DFT results

KCN (Pmmn) | vdW-DF3-opt1 | E_form -0.36 eV/atom [measured: KCN (Fm-3m): formation enthalpy = -113 kJ/mol (298 K)]
Au2Al3Zn (Pn-3m) | MACE-MPA-0 (machine-learned potential) | longitudinal sound velocity vl (polycrystalline) 4.098 km s⁻¹ | transverse wave speed cT in a polycrystalline solid 1.932 km s⁻¹ | Debye temperature from elastic constants 243.9 K
LaZnGa3 (I-4m2) | PET-MAD-S 1.6 (machine-learned potential) | lowest optical phonon frequency at Γ (imaginary shown as negative) 36.64 1/cm
CaPb2Te3 (C2/c) | hybrid DFT (HSE06) | E_form -0.92 eV/atom
Pb3SiSe (Imma) | DFT (r2SCAN) | E_form 0.11 eV/atom
AgPbSeF (P4/nmm), +2% biaxial strain in the (001) plane | hybrid DFT (HSE06) | calculated band gap 1.94 eV
C8H6CrSe4 (P-1) | rVV10 | lowest optical phonon frequency at Γ (imaginary shown as negative) 26.05 1/cm
Ga6AlNSb6 (Imm2) | hybrid DFT (HSE06) | E_form -0.15 eV/atom
Ir3Fe3Cu2 (Cmmm) | hybrid DFT (HSE06) | calculated band gap 0.00 eV
Zn4O3S (I-42m) | SG4 | incompressibility 121 GPa
C2H8N6NiS2 (P21/c), at 4 GPa | r2SCAN+rVV10 | cell parameter a 9.076 Å | b lattice parameter 6.505 Å | unit-cell parameter c 5.560 Å | density ρ 2.443 g/cm^3 | mean nearest-neighbour distance 1.204 Å | shortest S–neighbor distance in the first coordination shell 1.757 Å [measured: C2H8N6NiS2 (P21/c): a = 9.381, c = 6.057 Å (293 K, X-ray diffraction, on the paper's own axes)]
TaMoIrRh (Pmmm) | OFR2 | cell volume per atom 15.0 Å3/atom